## willemite-II silicon nitride (I4̄3d), neutral N self-interstitial, cell size N_atoms = 56
PBE0+D4 results
calculated energy of the lowest unoccupied state relative to the highest occupied state: 3.065 eV
net magnetic moment of the simulation cell (spin only): 1 μB
largest local spin magnetic moment μ_spin: 0.259 μB

## Al₅GaN₆ (aluminum gallium nitride) (P31m), neutral N self-interstitial, cell size N_atoms = 36
HSE06@PBE results
calculated energy of the lowest unoccupied state relative to the highest occupied state: 1.756 eV
net magnetic moment of the simulation cell (spin only): 1 μB
largest local spin magnetic moment μ_spin: 0.220 μB

## zinc thiochromite (ZnCr₂S₄) (I4₁/amd), S-site Sb, 1/16 substitution
LDA results
calculated energy of the lowest unoccupied state relative to the highest occupied state: 0.000 eV

## antimony telluride (Sb₂Te₃) (R3̄m), Te-site As (6-fold site), 16.7% As doping
PBE+D3(BJ) results
calculated energy of the lowest unoccupied state relative to the highest occupied state: 0.000 eV

## Ag2InGaSe4 (I-4)
PBE+D3 results
calculated energy of the lowest unoccupied state relative to the highest occupied state: 0.153 eV
calculated widest band gap in the vicinity of the Fermi level: 0.303 eV
expt.: AgGa0.5In0.5Se2 (alloy, I-42d): band gap 1.4 eV (optical transmission edge)

## InSb₃S₆ (Cm), neutral S vacancy (site 2 of 6), cell size N_atoms = 30
PBE+D3(BJ) results
calculated energy of the lowest unoccupied state relative to the highest occupied state: 0.042 eV

## InAl₃AsSb₃ (R3m), In-site Hg, 1/4 substitution
HSE06 results
calculated energy of the lowest unoccupied state relative to the highest occupied state: 0.000 eV

## tungsten sulfoselenide (WSeS) (P6̄m2), S-site Bi (site 2 of 2), 1/12 substitution
LDA results
calculated energy of the lowest unoccupied state relative to the highest occupied state: 0.000 eV

## KMgP (potassium magnesium phosphide) (P4/nmm), neutral P self-interstitial, cell size N_atoms = 24
HSE06 results
calculated energy of the lowest unoccupied state relative to the highest occupied state: 0.000 eV

## Sc₂AlN₃ (scandium aluminum nitride) (P2₁/m), neutral Sc-on-Al antisite, cell size N_atoms = 24
LDA results
calculated energy of the lowest unoccupied state relative to the highest occupied state: 0.062 eV

## Si₂SnGe (Pmm2), Si-site In (next to 4 Sn), 1/12 substitution
r²SCAN results
calculated energy of the lowest unoccupied state relative to the highest occupied state: 0.000 eV

## Pb₂Sn₂S₃Se (P1), neutral Pb vacancy (next to 5 S and 1 Se), cell size N_atoms = 32
PBEsol results
calculated energy of the lowest unoccupied state relative to the highest occupied state: 0.000 eV

## Ge₂As₂Te₅ (P3̄m1), Ge-site In, 1/8 substitution
r²SCAN results
calculated energy of the lowest unoccupied state relative to the highest occupied state: 0.000 eV

## Hf₃TiSe₈ (hafnium titanium selenide) (P2/m), Se-site As (site 3 of 4), 1/16 substitution
optB88-vdW results
calculated energy of the lowest unoccupied state relative to the highest occupied state: 0.000 eV

## Ge3Si (P2/m), P substituting for Ge (next to 3 Ge and 1 Si), 1 in 24
LDA results
calculated energy of the lowest unoccupied state relative to the highest occupied state: 0.000 eV

## Ga₄PAs₃ (I4̄2m), neutral Ga-on-As antisite (site 1 of 2), cell size N_atoms = 32
PBE results
calculated energy of the lowest unoccupied state relative to the highest occupied state: 0.000 eV